| Compound | Symmetry | System | Theory | Remark | Result | experimental value |
|---|---|---|---|---|---|---|
| CdCoC2O6 | R-3 | neutral vacancy on the O sublattice (V_O), 40-atom simulation cell | HSE | - | theoretical widest gap near the Fermi level 3.846 eV; theoretical gap between filled and empty levels 3.846 eV; net spin moment of the cell 12 μB; largest spin moment on one atom 2.727 μB | - |
| rock-salt CdSe | - | Ru replacing Cd (Ru_Cd), 3.7% Ru-doped | mTASK | - | theoretical widest gap near the Fermi level 0.228 eV; theoretical gap between filled and empty levels 0.000 eV | undoped CdSe (phase not stated): band gap = 1.83 eV (single crystal, 80 K, direct) |
| In4TeSe2S | Pm | neutral O interstitial (O_i), 32-atom simulation cell | HSE06+D3(BJ) | - | theoretical widest gap near the Fermi level 1.112 eV; theoretical gap between filled and empty levels 1.112 eV | - |
| zinc-blende GaN | - | Ni replacing Ga (Ni_Ga), sublattice concentration 1/16 | GGA-PBEsol | - | theoretical widest gap near the Fermi level 0.612 eV; theoretical gap between filled and empty levels 0.612 eV | undoped GaN (cubic, F-43m): band gap = 3.23 eV (300 K) |
| Ag2In2SSe3 | C2 | - | r²SCAN | - | theoretical widest gap near the Fermi level 0.523 eV; theoretical gap between filled and empty levels 0.523 eV | - |
| Li3IrO4 | P-1 | Na substituting for Li (site 1 of 2), 1 in 18 | HSE | - | theoretical widest gap near the Fermi level 2.133 eV; theoretical gap between filled and empty levels 2.133 eV; net spin moment of the cell 0.000 μB; largest spin moment on one atom 0.991 μB | - |
| CdZnSeTe | I2_12_12_1 | - | HISS+SOC | - | theoretical widest gap near the Fermi level 1.697 eV; theoretical gap between filled and empty levels 1.697 eV | - |
| SnHfSi2O7 | C2 | Ge substituting for Si, 25% Ge | HSE | doubtful: the cells may differ in a second way, such as a distortion that only some of them made, so their differences needn't come from the stated change | theoretical widest gap near the Fermi level 4.147 eV; theoretical gap between filled and empty levels 4.147 eV | - |
| Bi3SbSe3Te3 | Cm | neutral Sb-on-Bi antisite defect (Sb_Bi) (site 1 of 3), 30-atom simulation cell | HSE06+D3(BJ) | - | theoretical widest gap near the Fermi level 0.704 eV; theoretical gap between filled and empty levels 0.704 eV | - |
| Li2In2STe3 | C2 | neutral S-on-Te antisite defect (S_Te) (site 1 of 2), 32-atom simulation cell | RS-DDH | - | theoretical widest gap near the Fermi level 2.436 eV; theoretical gap between filled and empty levels 2.436 eV | - |
| thortveitite (Sc2Si2O7) | - | La replacing Sc (La_Sc), sublattice concentration 1/6 | HSE | - | theoretical widest gap near the Fermi level 6.504 eV; theoretical gap between filled and empty levels 6.504 eV | - |
| Sr4Sn2PO7 | Cm | small pair separation | MS0 | - | theoretical widest gap near the Fermi level 0.851 eV; theoretical gap between filled and empty levels 0.851 eV | - |
| Mg3Ga2GeO8 | Cm | - | vdW-DF3-opt2 | - | theoretical widest gap near the Fermi level 2.230 eV; theoretical gap between filled and empty levels 2.230 eV | - |
| Li2CdSiO4 | Pmn2_1 | - | N12-SX | - | theoretical widest gap near the Fermi level 4.671 eV; theoretical gap between filled and empty levels 4.671 eV | - |
| TiPtS2Se2 | Pm | I replacing Se (I_Se) (next to 1 Pt and 2 Ti), sublattice concentration 1/8 | optB88-vdW | - | theoretical widest gap near the Fermi level 0.236 eV; theoretical gap between filled and empty levels 0.000 eV | - |
| InAlS2 | Pnma | neutral Al-on-In antisite, 32-atom cell | r2SCAN+rVV10 | - | theoretical widest gap near the Fermi level 0.993 eV; theoretical gap between filled and empty levels 0.993 eV | - |
| braggite (PdPt3S4) | - | I replacing S (I_S), sublattice concentration 1/16 | HSE | - | theoretical widest gap near the Fermi level 1.015 eV; theoretical gap between filled and empty levels 0.000 eV | - |
| GaAl2P3 | P6_3mc | Te replacing P (Te_P) (next to 4 Al), sublattice concentration 1/18 | HSE | - | theoretical widest gap near the Fermi level 2.087 eV; theoretical gap between filled and empty levels 0.000 eV | - |
| Li3CuCl4 | R3m | neutral vacancy on the Cu sublattice (V_Cu), 32-atom simulation cell | AM05 | doubtful: the moment doesn't fit the electron count, so bands are partly filled on this k-mesh | theoretical widest gap near the Fermi level 3.019 eV; theoretical gap between filled and empty levels 0.000 eV | - |
| K3CuC4N4 | R3c | neutral vacancy on the N sublattice (V_N) (site 1 of 2), 24-atom simulation cell | RS-DDH | - | theoretical widest gap near the Fermi level 4.951 eV; theoretical gap between filled and empty levels 4.951 eV; net spin moment of the cell 3 μB; largest spin moment on one atom 1.731 μB | - |
| ScAlNb2O8 | Cm | - | LDA | - | theoretical widest gap near the Fermi level 3.154 eV; theoretical gap between filled and empty levels 3.154 eV | - |
| LiNiSO4F | P-1 | neutral vacancy on the Ni sublattice (V_Ni) (site 2 of 2), 32-atom simulation cell | GGA-PBEsol | - | theoretical widest gap near the Fermi level 3.537 eV; theoretical gap between filled and empty levels 0.247 eV | - |
| Ga2AlN3 | Pm | neutral vacancy on the N sublattice (V_N) (site 6 of 6), 24-atom simulation cell | LDA | - | theoretical widest gap near the Fermi level 1.677 eV; theoretical gap between filled and empty levels 0.000 eV | Ga2AlN3 (alloy, P63mc): band gap = 4.09 eV (film, photoluminescence peak) |
| MgCdTe2 | R3m | - | HSE | - | theoretical widest gap near the Fermi level 2.097 eV; theoretical gap between filled and empty levels 2.097 eV | - |
| GaAl5P3As3 | Pmm2 | neutral P-on-Al antisite defect (P_Al) (site 5 of 5), 24-atom simulation cell | HSE | - | theoretical widest gap near the Fermi level 0.809 eV; theoretical gap between filled and empty levels 0.000 eV | - |
| Cu3N | Pm-3m | - | HSEsol | - | theoretical widest gap near the Fermi level 0.814 eV; theoretical gap between filled and empty levels 0.814 eV | band gap = 1.75 eV |
| barytocalcite BaCaC2O6 | - | B replacing C (B_C) (site 2 of 2), sublattice concentration 1/8 | HSE | - | theoretical widest gap near the Fermi level 4.951 eV; theoretical gap between filled and empty levels 1.835 eV; net spin moment of the cell 1 μB; largest spin moment on one atom 0.541 μB | - |
| CdZn7S6Te2 | Cm | - | GGA-PBEsol | - | theoretical widest gap near the Fermi level 0.727 eV; theoretical gap between filled and empty levels 0.727 eV | - |
| Ag2In2SiS6 | Cc | neutral vacancy on the S sublattice (V_S) (site 1 of 6), 44-atom simulation cell | HISS | - | theoretical widest gap near the Fermi level 2.832 eV; theoretical gap between filled and empty levels 2.832 eV | undoped Ag2In2SiS6 (monoclinic, Cc): band gap = 2.41 eV |
| Ba3Sn2O7 | P2/m | K substituting for Ba (8-fold site), 1 in 6 | HSE12 | - | theoretical widest gap near the Fermi level 2.816 eV; theoretical gap between filled and empty levels 0.000 eV; net spin moment of the cell 1 μB; largest spin moment on one atom 0.402 μB | - |
| β-V2O5 | - | Ni replacing vanadium (Ni_V) (4-fold site), sublattice concentration 1/8 | r2SCAN0 | - | theoretical widest gap near the Fermi level 2.957 eV; theoretical gap between filled and empty levels 2.957 eV; net spin moment of the cell 1 μB; largest spin moment on one atom 0.846 μB | undoped V2O5 (orthorhombic, Pmmn): optical gap = 2.2 eV (single crystal, optical absorption edge) |
| KNa2BiBr6 | R3 | neutral interstitial K (K_i), 30-atom simulation cell | HSE | - | theoretical widest gap near the Fermi level 2.240 eV; theoretical gap between filled and empty levels 1.546 eV; net spin moment of the cell 1 μB; largest spin moment on one atom 0.449 μB | - |